Calculated properties

GFN1-xTB (tight binding) gives B2NP [P3m1] (+3% uniaxial strain along [0001], other dimensions held) (remark: without LO-TO splitting) a maximum zone-center phonon frequency (no LO-TO splitting) of 899 1/cm.
r²SCAN predicts that Ti4CN3 [C2/m] ((001) plane strained biaxially by +1.5%) has a unit-cell parameter a of 10.15 Å, a b-axis lattice constant of 3.057 Å, a c of 5.181 Å, a density of 5.150 g/cm^3, a mean nearest-neighbour distance of 2.119 Å and a smallest first-neighbour distance of carbon of 2.110 Å.
PET-OMat-S (machine-learned potential) gives Al3Sn [I4/mmm] a heat of formation of 0.13 eV/atom.
optB88-vdW gives Mg2CdHg3O6 [P3m1] (remark: doubtful: it includes the strain energy of another functional's geometry) a heat of formation of -1.52 eV/atom.
r2SCAN+SOC predicts that Mo3CrN4 [P-6m2] ((0001) plane strained biaxially by -0.8%) has a V/N of 9.4 Å³/atom.
PBE predicts that Fe2GaO4 [Imma] ((001) plane strained biaxially by -2.4%) has a unit-cell parameter a of 5.693 Å, a b-axis lattice constant of 5.885 Å, a c of 8.767 Å, a density of 5.550 g/cm^3, a mean nearest-neighbour distance of 1.951 Å and a smallest first-neighbour distance of oxygen of 1.895 Å.
WC predicts that TaSbS5 [I4mm] has a heat of formation of -0.21 eV/atom.
Measurements on CuCo2S4 (Fd-3m) at ambient pressure find a volume of 15.14 Å³/atom (diffraction). SevenNet-l3i5 (machine-learned potential) predicts that CuCo2S4 [Fd-3m] (P = 1.5 GPa) has a V/N of 15.0 Å³/atom.
PBE+D3 gives KAu2Br3 [Cmcm] (remark: doubtful) a hole effective mass (harmonic mean over directions) of 0.921 mₑ.
PBEsol predicts that In2PSb [R3m] has a heat of formation of -0.08 eV/atom.
SevenNet-l3i5 (machine-learned potential) gives Fe2NiB [I-4] a V/N of 9.5 Å³/atom.
PBE gives Nd4FeIn [F-43m] a heat of formation of -0.14 eV/atom.